{"formula": "InAl2Sb2As", "sg": "Imm2", "xc": "HSE06@PBE", "calculated smallest direct gap [eV]": 1.400}
{"formula": "HfZrO4", "sg": "Pc", "xc": "HSE06@PBE", "calculated smallest direct gap [eV]": 6.268}
{"formula": "CsCu2Br3", "sg": "Cmcm", "observed": "optical gap = 3.89 eV (powder, photoluminescence excitation peak at room temperature)", "xc": "PBE0+D4", "calculated smallest direct gap [eV]": 4.064}
{"formula": "InS", "case": "two-dimensional structure", "xc": "HSE06 hybrid DFT", "calculated smallest direct gap [eV]": 3.028}